PBE predicts that Bi2Y (Cmce, no. 64) has a cell volume per atom of 30.8 A^3/atom.
EAM (force field) gives Al3Cu (R-3m, no. 166) a cell volume per atom of 15.5 A^3/atom.
PBE gives AlSn3 (P-6m2, no. 187) a cell volume per atom of 25.3 A^3/atom.
PET-MAD-S 1.6 (machine-learned potential) predicts that SnSiGe2 (P3m1, no. 156) has a cell volume per atom of 25.1 A^3/atom.
PET-OMat-S (machine-learned potential) predicts that SnCuAg (I4mm, no. 107) (under 16 GPa pressure) has a cell volume per atom of 15.8 A^3/atom.
optB88-vdW gives Pt3NbS6Se2 (P2/m, no. 10) (under biaxial strain of -1% in the (100) plane) a cell volume per atom of 20.0 A^3/atom.
PBE gives MnFePd3Ni3 (P-4m2) (+1% uniaxial strain along [110]) a cell volume per atom of 13.2 A^3/atom.
vdW-DF-cx predicts that hexagonal copper(II) selenide has a cell volume per atom of 20.5 A^3/atom. Experimentally, it has a volume of 19.31 Å³/atom (diffraction).
PBE predicts that molybdenum phosphide (P-6m2, no. 187) has a cell volume per atom of 14.5 A^3/atom. In experiments on it, the volume is 14.35 Å³/atom (diffraction).
CHGNet 0.3.0 (machine-learned potential) gives TiHfN2 (P-6m2, no. 187) (uniaxial strain ε = +2% along [1-100]) a cell volume per atom of 10.8 A^3/atom.
SevenNet-0 (machine-learned potential) predicts that CoNiSi2 (P2_1, no. 4) has a cell volume per atom of 11.2 A^3/atom.
PBEsol gives VZrP (Pnma, no. 62) (under biaxial strain of -1.5% in the (100) plane) a cell volume per atom of 14.7 A^3/atom. In the lab, unstrained VZrP (Pnma) shows a volume of 15.39 Å³/atom (diffraction).
PET-MAD-S 1.6+D3(BJ) (machine-learned potential) gives 19H-silicon carbide (P3m1, no. 156) (under biaxial strain of +3% in the (0001) plane) a cell volume per atom of 10.8 A^3/atom. Measurements on unstrained SiC (P3m1) find a volume of 10.34 Å³/atom (diffraction).
PBE+D3(BJ) gives 4H-zinc sulphide (P6_3mc, no. 186) (P63mc before relaxation) a cell volume per atom of 19.8 A^3/atom. In experiments on it, the volume is 19.81 Å³/atom (4-layer polytype, diffraction).
PBE gives Zr4HfS10 (R-3m, no. 166) a cell volume per atom of 20.4 A^3/atom.
PBEsol predicts that Bi3Eu (P4/mmm, no. 123) has a cell volume per atom of 29.8 A^3/atom.
r2SCAN predicts that GeSiCSn (P3m1, no. 156) has a cell volume per atom of 18.1 A^3/atom.
LDA predicts that ScSbSe2Te (R3m, no. 160) (uniaxial strain ε = +1.5% along [1-100]) has a cell volume per atom of 25.9 A^3/atom.
r²SCAN+D4 predicts that wurtzite aluminum phosphide has a cell volume per atom of 20.4 A^3/atom.
SevenNet-0+D3(BJ) (machine-learned potential) gives Ga2InScO6 (Cm, no. 8) (under biaxial strain of +1% in the (001) plane) a cell volume per atom of 12.3 A^3/atom.
MACE-MPA-0 (machine-learned potential) predicts that HfSi2O6 (C2) has a cell volume per atom of 16.4 A^3/atom.
SevenNet-0 (machine-learned potential) gives Au2ThGe2 (P4/nmm, no. 129) (remark: doubtful: it relaxed to a cell whose proportions differ from the given one's by over 8%) a cell volume per atom of 21.0 A^3/atom.
PBEsol predicts that NbTiC2 (P4/mmm, no. 123) (under biaxial strain of +3% in the (001) plane) has a cell volume per atom of 11.0 A^3/atom.
PBEsol predicts that CoRhLu2C2 (Pmmm, no. 47) (under biaxial strain of +0.75% in the (100) plane) has a cell volume per atom of 14.6 A^3/atom.